Calculated properties

Task: estimate the the Bethe-Salpeter equation (on r2SCAN's bands) result for Ca₄Ge₄O₁₁ (P1, #1).
Answer: binding energy of the lowest singlet exciton by the Bethe-Salpeter equation 0.443 eV, height of the lowest singlet exciton above the lowest triplet 205.6 meV, best-polarised oscillator strength of the first bright exciton 3.9 per nm³, total oscillator strength of the first bright exciton 1.29 per nm³, separation of the lowest singlet from the first that isn't dark 0.000 meV and height of the first bright exciton above the lowest singlet 0.000 meV

Q: What does r2SCAN, intrinsic part, bands filled at 300 K give for ScHf₄TaGe₄ (P4/m, #83) (remark: without its moments)?
A: The spin Hall conductivity in r2SCAN with the spin along its own flow is 147 ħ/e S/cm and the spin Hall conductivity in r2SCAN is -616 ħ/e S/cm.

Task: estimate the ensemble Monte Carlo (on r2SCAN's valleys corrected by HSE06, with an input set by hand) result for Ga2GeS (I-42d) (bands: hse06, direction: fastest, kelvin: 300, field: 100, length: 50, deformation: 1.5) (remark: with an input chosen by hand).
Answer: mean velocity of electrons over their first 50 nm at 100 kV/cm 3.90 10⁷ cm/s and electron mobility along the field by Monte Carlo 3000 cm²/(V s)

Task: estimate the r²SCAN result for LaPd₂Al₃ (P6/mmm, #191).
Answer: formation energy -0.88 eV per atom

Q: What does HSE give for Y₂Ge₂O₇ (P4₃2₁2, #96)?
A: The computed least direct gap is 5.83 eV.

Task: estimate the r²SCAN result for CaMg4Au2 (P42/mnm).
Answer: density 5.75 g/cm³, energy above competing phases 19 meV/atom, cohesive energy 2.78 eV/atom and states at Fermi level 0.38 per eV per atom

Task: estimate the r²SCAN result for La₂Ni₃Ge (R-3m, #166).
Answer: net magnetic moment 0.00 μB per atom

Task: estimate the r2SCAN+rVV10 result for C₄H₇AsO₂S₂ (Fdd2, #43).
Answer: bulk modulus 16 GPa

Task: estimate the r²SCAN result for MgHf₃N₄ (R-3m, #166).
Answer: density 11.25 g/cm³, energy above competing phases 53 meV/atom, cohesive energy 6.82 eV/atom and states at Fermi level 0.20 per eV per atom

When KAlSi3O8 (P-1) is measured, the thermal conductivity is 2.3 W/(m K) (microcline, 298 K, average of literature measurements, mostly 20-35 C).
Q: What does Boltzmann equation in the hybrid HSE06 give for KAlSi3O8 (P-1)?
A: The share of the lattice thermal conductivity that is tunnelling between modes at 300 K by the Boltzmann equation in HSE06 is 22.82 %, the ratio of the best direction's lattice thermal conductivity to the worst's at 300 K by the Boltzmann equation in HSE06 is 1.52, the lattice thermal conductivity in HSE06 at 300 K in the worst direction is 1.81 W/(m K), the mean width of the phonons, as a share of their frequency, at 300 K by the Boltzmann equation in HSE06 is 3.02 % and the mean lattice thermal conductivity at 300 K by the Boltzmann equation in HSE06 is 2.36 W/(m K).

Task: estimate the Eliashberg theory (on r2SCAN's linear response, with PBEsol's spin-orbit correction) result for Pt (Fm-3m) (spin-orbit: if heavy).
Answer: coherence length without defects in r2SCAN, with any correction for spin-orbit coupling 265 nm and product of λ and the phonons' mean square energy 84.5 meV²

Q: What does r²SCAN give for the (20-1) surface of ScNi₈P₂ (C2/m, #12) (without spin polarization)?
A: The work function is 4.97 eV.

Task: estimate the r²SCAN result for filled skutterudite CaOs4Sb12 (Im-3).
Answer: spin polarisation of the current, negative for the minority spin 0.00 %, lowest plasma frequency of any direction 2.08 eV, highest plasma frequency of any direction 2.08 eV, resistivity times mean free path 26.6 10⁻¹⁶ Ω m², resistivity times mean free path, along the best axis 26.6 10⁻¹⁶ Ω m² and resistivity times mean free path, along the worst axis 26.6 10⁻¹⁶ Ω m²

Task: estimate the r²SCAN result for Lu₃Ni₆Al₂ (Im-3m, #229).
Answer: phonon-limited resistivity at 300 K along the best direction in r2SCAN 41.81 μΩ cm

Q: What does HSE give for Sr₂MnSbO₆ (I4/m, #87)?
A: The computed least direct gap is 2.78 eV and the computed band gap with spin-orbit coupling is 1.98 eV.

Q: What does r²SCAN give for CuIn₂PS₂ (I-4m2, #119)?
A: The shear modulus is 29 GPa and the Young's modulus is 76 GPa.

Q: What does r²SCAN give for Pr₂Ni₃Si₅ (Ibam, #72)?
A: The volume is 15.9 Å³ per atom.

Task: estimate the Boltzmann equation in PBEsol result for K₂CN₂ (C2/m, #12) (temperature: 300, grain: 20).
Answer: mean width of the phonons, as a share of their frequency, at 300 K by the Boltzmann equation in PBEsol 8.40 %

Task: estimate the r²SCAN result for the (20-1) surface of Rb₂Mn₃O₄ (C2/c, #15).
Answer: surface energy 0.61 J/m²

Task: estimate the strained cells' stresses (r2SCAN) result for Ba2WO5 (Pnma).
Answer: longitudinal modulus, as AMSET was given it 154 GPa

Task: estimate the r²SCAN result for Pm₂Mg₃Hg₃ (R3m, #160).
Answer: phonon-limited resistivity at 300 K along the best direction 24.31 μΩ cm

Task: estimate the r²SCAN result for B20 CoSi (P2₁3, #198).
Answer: spin polarisation of the current, negative for the minority spin 0.00 %, lowest plasma frequency of any direction 0.88 eV, highest plasma frequency of any direction 0.88 eV, resistivity times mean free path 114.5 10⁻¹⁶ Ω m², resistivity times mean free path, along the best axis 114.5 10⁻¹⁶ Ω m² and resistivity times mean free path, along the worst axis 114.5 10⁻¹⁶ Ω m²

Measurements on ZnV3O8 (Iba2) find a volume of 12.44 Å³/atom (diffraction).
Task: estimate the r2SCAN+U result for ZnV3O8 (Iba2).
Answer: volume 12.3 Å³ per atom

Q: What does r²SCAN give for the (101) surface of La₃HgO (Imma, #74)?
A: The surface energy is 0.87 J/m².

Q: What does r²SCAN give for the (001) surface of K₂Ta₃Cl₉ (C2/m, #12)?
A: The surface energy is 0.09 J/m².

Task: estimate the r²SCAN result for Cu2ZnGeTeSe3 (Cm).
Answer: net magnetic moment 0.00 μB per atom

Q: What does optB86b-vdW give for NbMoTe₄ (P-6m2, #187)?
A: The density is 7.51 g/cm³, the energy above competing phases is 27 meV/atom and the states at Fermi level is 0.56 per eV per atom.

Q: What does r2SCAN+U with independent particles and r2SCAN+U's gap, at long wavelengths give for gamma-NaFeO₂?
A: The long-wave birefringence by independent particles is 0.023 and the long-wave refractive index by independent particles is 1.91.

Task: estimate the r²SCAN result for the (11-23) surface of Sm2Cr2Fe15 (R-3m).
Answer: surface energy 1.87 J/m²

Task: estimate the r²SCAN result for NdPd₂Ag₃ (Imm2, #44).
Answer: formation energy -0.43 eV per atom

Task: estimate the Boltzmann equation in r2SCAN+rVV10, with Be's mass set to 65.4 result for CuBe₂GaTe₄ (I-42m, #121) (temperature: 300, mass of: Be, mass: 65.4).
Answer: share of the lattice thermal conductivity that is tunnelling between modes at 300 K by the Boltzmann equation in r2SCAN, with one element's mass changed 0.60 %, share of the heat-carrying phonons' scattering that is by four-phonon collisions at 300 K by the Boltzmann equation in r2SCAN, with one element's mass changed 11.7 %, free path beyond which half of the heat is carried at 300 K by the Boltzmann equation in r2SCAN, with one element's mass changed 118.7 nm, lattice thermal conductivity along a at 300 K by the Boltzmann equation in r2SCAN, with one element's mass changed 18.05 W/(m K), lattice thermal conductivity along b at 300 K by the Boltzmann equation in r2SCAN, with one element's mass changed 18.05 W/(m K) and lattice thermal conductivity along c at 300 K by the Boltzmann equation in r2SCAN, with one element's mass changed 15.86 W/(m K)

Task: estimate the time-dependent r2SCAN result for DyMgAl (P-62m).
Answer: main peak of electron energy loss by TDDFT 13.2 eV